DFT results

FePO4 (space group P-1, #2), neutral interstitial Li, periodic cell with 36 atoms / HSE12 / calculated largest Eg near the Fermi energy: 1.733 eV / calculated ε(lowest unoccupied) − ε(highest occupied): 0.847 eV / total spin moment ms of the cell: 1 Bohr magnetons / largest atomic spin magnetic moment: 4.182 Bohr magnetons
TiSn2Se6 (space group C2/m) / rev-vdW-DF2 / volume: 24.8 Å³ per atom
YNi2B2C (space group I4/mmm, #139) / r²SCAN / DOS within ~0.4 eV of EF: 0.401 states/eV per atom
GeSi5 (space group P2_1/m, #11), (010) slab, H-passivated thin film, t = 5.8 Å / r²SCAN / calculated VBM–CBM gap: 1.73 eV
intermetallic NbCo (space group P6_3/mmc, #194), neutral missing Nb atom (6-fold site), 36-atom supercell, Nb-rich conditions / PBEsol / E_f: 2.62 eV
Lu2Si2O7 (space group P21/c), neutral Si vacancy, 44-atom cell / r²SCAN / calculated largest Eg near the Fermi energy: 3.595 eV / calculated ε(lowest unoccupied) − ε(highest occupied): 1.078 eV [expt.: undoped Lu2Si2O7 (C2/m): optical gap = 7.15 eV (10 K, exciton peak in synchrotron VUV luminescence excitation)]
lanthanum nickel oxide LaNiO3 (space group R-3c, #167), (11-20) slab, 10.8 Å thick film / HSEsol / calculated VBM–CBM gap: 0.00 eV [expt.: bulk LaNiO3 (R-3c): band gap = 0 eV (a metal, no gap)]
intermetallic Ba2SnBi2 (space group P4/mbm, #127), neutral missing Ba atom, vs. pure elements, 30 atoms/cell / PET-OMAD-S (machine-learned potential) / E_f: 2.50 eV